Task: estimate the the study of a defect (r2SCAN+rVV10, against HSE06's band edges) result for Si on the Se site (Si_Se) in Mg5SeTe4 (No. 156).
Answer: ΔH_f of the defect at E_F = E_VBM + E_g/2 in its most favorable growth limit 2.51 eV

Q: What does r2SCAN give for Bi2O9Se3 (No. 14)?
A: The volumetric mass density is 6.07 g/cm^3, the energy relative to competing phases is -50 meV atom⁻¹ and the energy of cohesion is 3.75 eV atom⁻¹.

Task: estimate the r2SCAN result for MoW (201) (No. 65).
Answer: surface energy 3.7 J/m^2

Q: What does RPBE give for Ca6OZn2 (10-4) (No. 14)?
A: The RPBE ΔE_ads(*N) is -1.31 eV.

Task: estimate the r2SCAN result for Al3CeNi2 (No. 191).
Answer: maximum local magnetic moment 0.58 Bohr magnetons, net magnetization 0.00 T, magnitude of the spin polarization at the Fermi level 0.00 % and ferromagnetic stabilization energy relative to the lowest competing magnetic order -15 meV per magnetic atom

Task: estimate the the study of doping limits (r2SCAN+rVV10, against HSE06's band edges) result for hexagonal GeSb4Te7 (No. 164).
Answer: n-type Fermi-level limit below E_C 0.53 eV and E_pin(p-type) − E_VBM -0.08 eV

Task: estimate the r2SCAN result for the (111) surface of Ni2PtGa (P4/mmm).
Answer: surface energy 1.6 J/m^2

Q: What does r2SCAN+rVV10 give for the (103) surface of defect chalcopyrite HgGa2S4 (I-4)?
A: The surface energy is 0.7 J/m^2.

Q: What does r2SCAN+rVV10 give for D8₈ Mn5Si3?
A: The mean atomic volume is 13 Å³ per atom.
Measurements on Mn5Si3 (P63/mcm) find a volume of 12.38 Å³/atom (diffraction).

Q: What does a search for surface states (r2SCAN+rVV10) give for stannite CdCu2SiTe4 (No. 121)?
A: The computed extent of unoccupied surface states into the band gap is 0.00 eV, the computed in-gap extent of occupied surface states above the bulk VBM is 0.00 eV and the computed portion of the bandgap spanned by surface states is 0.00 eV.

Q: What does r2SCAN give for AlHf2Nb (221) (No. 63)?
A: The work function Φ is 4.2 eV.

Task: estimate the r2SCAN result for Fe11Os5 (P4/mmm).
Answer: total magnetic moment per atom 2.1 μB/atom

Task: estimate the r2SCAN result for a neutral Ga monovacancy (V_Ga) in Cs3GaSe3 (No. 14).
Answer: ΔM_tot per vacancy 1 Bohr magnetons

Task: estimate the r2SCAN result for Nb2O6Ta (001) (No. 136).
Answer: work function Φ 3.2 eV

Q: What does r2SCAN+rVV10 give for Gd3MgO (221) (No. 221)?
A: The surface energy is 1.2 J/m^2.

Q: What does r2SCAN give for Ca2Mn2Ni15 (No. 166)?
A: The formation energy from the elements is -0.1 eV atom⁻¹.

Q: What does r2SCAN give for AgSn4 (No. 68)?
A: The bulk elastic modulus is 57 GPa.

Q: What does r2SCAN give for CuInMgTe3 (001) (No. 81)?
A: The surface energy is 0.5 J/m^2.

Task: estimate the r2SCAN result for Al3Pu2Si4 (131) (No. 64).
Answer: surface energy 1.1 J/m^2

Task: estimate the r2SCAN result for Pt2Te (11-22) (No. 194).
Answer: surface energy 0.8 J/m^2

Q: What does HSE06 give for AlGaN2 (No. 156)?
A: The computed bandgap energy is 4.2 eV.

Task: estimate the r2SCAN+U result for Mg7NiO8 (No. 123).
Answer: bulk elastic modulus 171 GPa

Q: What does r2SCAN+rVV10 give for Ba2N (No. 166)?
A: The Wulff shape elongation is 1, the flatness of the minimum-surface-energy crystal shape is 1.01, the mean specific surface energy of the Wulff polyhedron is 0.35 J/m^2 and the formation energy ΔE_f for a 5 nm crystallite is -0.536 eV atom⁻¹.

Task: estimate the r2SCAN+rVV10 result for Mg3ZnTe4 (Pmn21).
Answer: mean atomic volume 32 Å³ per atom